First-principles data

r²SCAN predicts that the TaNb₃C₄ (11-20) surface (R-3m, no. 166) (slab thickness = 6.3 Å) (remark: doubtful) has a DOS within ~0.2 eV of EF of 0.424 states/eV per atom.
In the lab, SrSi2 (I41/amd) shows a volume of 22.63 Å³/atom (diffraction). GGA-PBEsol predicts that beta-SrSi₂ (I4₁/amd, no. 141) has an average volume per atom of 22.0 Å³/atom.